DFT results

DFT (PBE) run on Pt5Ni3 (space group Cmm2), +2% biaxial strain in the (100) plane, other dimensions held finished: magnetic moment = 0.52 μB per atom
AM05 run on ordered MgS₀.₅Se₀.₅ (space group P4̄m2) finished: average volume per atom = 24.5 Å^3/atom
DFT (PBEsol) run on SnPbO₂Se (space group I4mm) finished: cell length a = 3.723 angstrom, c lattice constant = 12.61 angstrom, D_calc = 8.301 g cm⁻³, average nearest-neighbor distance ⟨d_NN⟩ = 2.380 angstrom, minimum distance from Sn to its nearest neighbors = 2.146 angstrom, distance from tin to the furthest atom in its first coordination sphere = 2.146 angstrom
DFT (PBE) run on Sn₃Se₄S₂, two-dimensional (2D) nanosheet, -2% uniaxial strain in its plane, at right angles to a shortest lattice vector finished: ionization potential = 6.13 eV
DFT (PBE) run on cubic BiAlO₃ finished: formation energy from the elements = -2.02 eV/atom
DFT (r2SCAN) run on fluorite CdF₂, -2% biaxial strain in the (111) plane finished: calculated lowest direct bandgap = 3.991 eV; vs observed: unstrained CdF2 (Fm-3m): smallest direct gap = 8.4 eV
hybrid DFT (HSE06) run on CdSiCS (space group P3m1), -0.5% uniaxial strain along [0001] finished: calculated lowest direct bandgap = 1.967 eV
MS2 run on Nb2AlCN2 (space group I4mm) (remark: doubtful: it includes the strain energy of another functional's geometry) finished: formation energy from the elements = -0.89 eV/atom
DFT (PBE) run on TiO₂ (space group Pnma), +1.5% biaxial strain in the (001) plane finished: distance from titanium to the furthest atom in its first coordination sphere = 1.973 angstrom, lattice strain Δd/d_0 of the (001) planes = -2.305 %
PBE+D3(BJ) run on AlLiI₄ (space group P4̄m2) finished: cell length a = 4.486 angstrom, c lattice constant = 9.911 angstrom, D_calc = 4.508 g cm⁻³, average nearest-neighbor distance ⟨d_NN⟩ = 2.692 angstrom
DFT (PBEsol) run on CdCsN₃O₆ (space group R3) finished: formation energy from the elements = -0.76 eV/atom
PET-OMat-S (machine-learned potential) run on CsCl-type WTa finished: average volume per atom = 17.1 Å^3/atom
PBE+D3(BJ) run on InGaSeTe (space group P-6m2), at 1 GPa finished: relative volume variation = -3.213 %
DFT (r2SCAN) run on TiS (space group P-6m2) (remark: doubtful) finished: DOS within ~0.2 eV of E_F = 0.157 states/eV per atom
PET-MAD-S 1.6 (machine-learned potential) run on TaMoW2 (space group Pmmm) finished: formation energy from the elements = -0.09 eV/atom
DFT (PBE) run on Co₁₂W₂TaTi (space group Amm2), -1.5% biaxial strain in the (001) plane finished: DOS within ~0.4 eV of E_F = 0.911 states/eV per atom